HgZn2S3 (Fdd2) was studied in r2SCAN, where its computed E_g^dir equals 1.46 eV.

Cd2ZnS3 (Cc) was studied in HSE06, where its computed E_g^dir equals 2.44 eV.

Ba3Er2O5Cl2 (I4/mmm) was studied in HSE06 (remark: 4f levels left out), where its computed E_g^dir equals 5.22 eV.

Within HSE06, GeSi3O8 (P3221) is found to have a computed E_g^dir of 6.99 eV, a computed SOC-corrected band gap of 6.94 eV, a density ρ of 2.97 g/cm3 and a formation energy with respect to competing phases of 16 meV atom⁻¹.

Pb2Y2O7 (Fd-3m) was studied in HSE06, where its computed E_g^dir equals 2.35 eV and its computed SOC-corrected band gap equals 2.30 eV.

GdB2O4(OH) (P21/c) was studied in HSE06, where its computed E_g^dir equals 6.91 eV.

Measurements on Al2SiO5 (Pnma) find a band gap of 9.1 eV (single crystal, XPS valence edge plus core-level electron energy loss onset). Within HSE06, sillimanite (Al2SiO5) (Pnma) is found to have a computed E_g^dir of 7.23 eV.

Cs3Tb2Br9 (R-3c) was studied in HSE06 (remark: 4f levels left out), where its computed E_g^dir equals 5.11 eV and its computed SOC-corrected band gap equals 5.06 eV.

As measured, GeSb2Te4 (R-3m) has a density of 6.467 g/cm³ (stable, layered, calculated from lattice parameters). GST-124 (GeSb2Te4) (R-3m) was studied in HSE06+D3, where its computed E_g^dir equals 0.18 eV, its computed SOC-corrected band gap equals 0.00 eV, its density ρ equals 6.78 g/cm3 and its formation energy with respect to competing phases equals 0 meV atom⁻¹.

MgIn2N2 (R-3m) was studied in HSE06, where its computed E_g^dir equals 1.14 eV, its computed SOC-corrected band gap equals 1.08 eV, its density ρ equals 6.47 g/cm3 and its formation energy with respect to competing phases equals 77 meV atom⁻¹.

Within HSE06, K2Ga4O7 (P-31m) is found to have a computed E_g^dir of 4.93 eV.

AuSc7Mo12O48 (P1) was studied in HSE06, where its computed E_g^dir equals 3.25 eV.

Within HSE06, SbAsSe3 (P21/c) is found to have a computed E_g^dir of 1.82 eV.

As measured, MgSnO3 (phase not stated) has an optical gap of 3.38 eV (film, direct allowed, spray-deposited from 1:1 Mg:Sn solution, annealed at 500 C, Tauc plot). Within HSE06, ilmenite-type magnesium metastannate (R-3) is found to have a computed E_g^dir of 4.73 eV and a computed SOC-corrected band gap of 4.51 eV.

Within HSE06, SrO2 (Immm) is found to have a computed E_g^dir of 4.33 eV.

Within HSE06, ScAgPo2 (P-3m1) is found to have a computed E_g^dir of 1.25 eV and a computed SOC-corrected band gap of 0.00 eV.

Within HSE06, tetragonal scheelite bismuth orthovanadate is found to have a computed E_g^dir of 3.37 eV and a computed SOC-corrected band gap of 3.10 eV.

AgHg2GaS4 (I-42m) was studied in HSE06, where its computed E_g^dir equals 1.22 eV.

Within HSE06+D3, PrTeI (Pmmn) (remark: 4f levels left out) is found to have a computed E_g^dir of 2.07 eV and a computed SOC-corrected band gap of 1.80 eV.

RbBiCl4 (P2/c) was studied in HSE06, where its computed E_g^dir equals 4.83 eV.

InSnSe3 (P-31m) was studied in HSE06+D3, where its computed E_g^dir equals 1.35 eV, its computed SOC-corrected band gap equals 0.64 eV, its density ρ equals 5.95 g/cm3 and its formation energy with respect to competing phases equals 92 meV atom⁻¹.

Ba2B10O17 (P-1) was studied in HSE06, where its computed E_g^dir equals 7.72 eV.

tetragonal PbTiO3 (P4mm) was studied in HSE06, where its computed E_g^dir equals 3.58 eV and its computed SOC-corrected band gap equals 2.91 eV.

Sr4FeO6 (R-3c) was studied in HSE06, where its computed E_g^dir equals 2.84 eV.

Measurements on Y3In2Ga3O12 (Ia-3d) find a band gap of 4.96 eV (powder, Cr3+-doped phosphor host). Within HSE06, Y3In2Ga3O12 (Ia-3d) is found to have a computed E_g^dir of 4.57 eV, a computed SOC-corrected band gap of 4.57 eV, a density ρ of 5.99 g/cm3 and a formation energy with respect to competing phases of -9 meV atom⁻¹.

MgGa2SnN4 (Pc) was studied in r²SCANh, where its computed E_g^dir equals 2.50 eV, its computed SOC-corrected band gap equals 2.50 eV, its density ρ equals 5.64 g/cm3 and its formation energy with respect to competing phases equals 14 meV atom⁻¹.

In the lab, CsSb2S4 (P-1) shows an optical gap of 2.05 eV (at an unstated temperature). CsSb2S4 (P-1) was studied in HSE06, where its computed E_g^dir equals 2.45 eV and its computed SOC-corrected band gap equals 2.13 eV.

BeGa2SiN4 (I-4) was studied in HSE06, where its computed E_g^dir equals 4.70 eV and its computed SOC-corrected band gap equals 4.69 eV.

Cd4Te2SeS (I-42m) was studied in HSE06, where its computed E_g^dir equals 1.38 eV.

Within HSE06, BaSrSiS4 (P21/m) is found to have a computed E_g^dir of 4.04 eV and a computed SOC-corrected band gap of 3.92 eV.

In experiments on NdVO4 (I41/amd), the optical gap is 3.72 eV (zircon, single crystal, 298 K, UV-vis absorption). Within HSE06, wakefieldite-(Nd) (neodymium orthovanadate) (remark: 4f levels left out) is found to have a computed E_g^dir of 4.61 eV.

Within HSE06, NaBiTe2 (R-3m) is found to have a computed E_g^dir of 1.85 eV and a computed SOC-corrected band gap of 0.76 eV.